{"formula": "alpha-tin selenide", "sg": "Pnma", "case": "ultrathin sheet, 3 ML", "xc": "LDA", "ionization energy [eV]": 4.59, "measured": "SnSe (orthorhombic (GeS-type, Pnma)): ionisation energy 4.92 eV ((100) face, XPS secondary cut-off)"}
{"formula": "Sn3Se2S4", "case": "Al substituting for Sn (site 1 of 2) in a sheet, 1 in 12", "xc": "PBE", "calculated widest gap near the Fermi level [eV]": 1.124, "calculated gap between filled and empty levels [eV]": 0.000}